Computed values

Q: What does r2SCAN meta-GGA give for Pb8K2Rb5 in R-3m?
A: The V/N is 44.1 Å^3/atom.

Q: What does r2SCAN meta-GGA give for CoLuSi in P63mc?
A: The V/N is 16.3 Å^3/atom.

Q: What does r2SCAN+U give for MoAgNaF6 in P-31c?
A: The V/N is 14.8 Å^3/atom.

Task: estimate the DFT (PBE) result for W3TaLiB5 in P-1.
Answer: V/N 10.4 Å^3/atom

Q: What does r2SCANh give for Ca2YSbO6 in R3?
A: The V/N is 13.4 Å^3/atom.

Q: What does r2SCAN meta-GGA give for hexagonal barium dichloride?
A: The V/N is 29.4 Å^3/atom.
Experimentally, BaCl2 (Fm-3m) has a volume of 32.95 Å³/atom (diffraction).

Task: estimate the r2SCAN+U result for CaFe4Au3O12 in Im-3.
Answer: V/N 10.9 Å^3/atom

Q: What does r2SCAN meta-GGA give for NiLi2Br4 in Cmmm?
A: The V/N is 22.5 Å^3/atom.

Task: estimate the r2SCAN+rVV10 result for MoCs2Br6 in I4/mmm.
Answer: V/N 33.5 Å^3/atom

Task: estimate the r2SCAN meta-GGA result for Eu2ZnSb2 in Pmmn.
Answer: V/N 29.9 Å^3/atom

Q: What does r2SCAN meta-GGA give for MoTaN2 in P63/mmc?
A: The V/N is 10.4 Å^3/atom.

Q: What does r2SCAN meta-GGA give for Re4YB4 in P42/nmc?
A: The V/N is 12.1 Å^3/atom.

Q: What does r2SCAN meta-GGA give for BaLi2Si2 in I4/mmm?
A: The V/N is 22.4 Å^3/atom.

Q: What does r2SCAN+rVV10 give for GdAgNa2Br6 in C2?
A: The V/N is 29.6 Å^3/atom.

Q: What does r2SCAN+rVV10 give for GdHCl in R-3m?
A: The V/N is 19.0 Å^3/atom.

Q: What does r2SCAN+rVV10 give for BaSn2IF5 in Pmma?
A: The V/N is 19.9 Å^3/atom.

Q: What does r2SCAN meta-GGA give for Tm3SiC in Cmcm?
A: The V/N is 20.6 Å^3/atom.

Q: What does r2SCAN+U+rVV10 give for RuCrBr6 in P2/c?
A: The V/N is 26.6 Å^3/atom.

Q: What does r2SCAN+U+rVV10 give for V2TiI6 in P-31m?
A: The V/N is 33.2 Å^3/atom.

Q: What does r2SCAN+U give for NiBa2TlO5 in Imma?
A: The V/N is 16.4 Å^3/atom.

Task: estimate the r2SCAN+rVV10 result for HgCuSbSe2S in Cmc21.
Answer: V/N 24.4 Å^3/atom

Q: What does r2SCAN+D4 give for As2Te in P2/c?
A: The V/N is 30.5 Å^3/atom.

Q: What does r2SCAN meta-GGA give for Mo5O14Cl2 in Cm?
A: The V/N is 15.5 Å^3/atom.

Q: What does r2SCAN+rVV10 give for KPb2BiO6 in C2/m?
A: The V/N is 19.4 Å^3/atom.